Computed values

Q: What does r²SCAN give for B2 AuZn (Pm-3m) (at 15 GPa)?
A: The average volume per atom is 14.4 A^3/atom.
Measurements on AuZn (Pm-3m) at ambient pressure find a volume of 16.23 Å³/atom (diffraction).

Q: What does PBE give for CoPt4Ni3Si8 (Pm)?
A: The average volume per atom is 13.7 A^3/atom.